{"compound": "In2Al3As4Sb", "space_group": "R3m, rhombohedral", "system": "+0.8% uniaxial strain along [11-20]", "method": "DFT-PBEsol", "average strain perpendicular to the loading direction [%]": -0.214}
{"compound": "w-BN", "method": "DFT (LDA)", "remark": "doubtful: it includes the strain energy of another functional's geometry", "ΔE_f [eV/atom]": -1.57, "experiment": "formation enthalpy -263.2 kJ/mol (powder, 298.15 K, fluorine bomb calorimetry)"}
{"compound": "Ta2N3", "space_group": "P-3m1", "system": "on the lattice of V2N3", "method": "DFT-PBEsol", "electronic density of states near the Fermi level (within about 0.2 eV) [states/eV per atom]": 0.237}
{"compound": "LaYIn2O6", "space_group": "P3m1, trigonal", "method": "WC", "harmonic average of the effective mass of holes over crystal directions [m_e]": 6.055}
{"compound": "CsCdF2I", "space_group": "Pmmm, orthorhombic", "method": "PET-MAD-S 1.6 (machine-learned potential)", "lowest zone-center optical phonon frequency (negative if imaginary) [cm⁻¹]": 25.44}
{"compound": "CrAu4", "space_group": "I4/m, tetragonal", "method": "MACE-MPA-0 (machine-learned potential)", "volume [Å3/atom]": 17.6}
{"compound": "WPdSi", "space_group": "Pnma, orthorhombic", "method": "DFT-PBE", "volume [Å3/atom]": 14.8}
{"compound": "PdRuSi", "space_group": "P-62m", "system": "+2% biaxial strain in the (0001) plane", "method": "DFT-PBEsol", "strain perpendicular to the (0001) plane [%]": -2.956}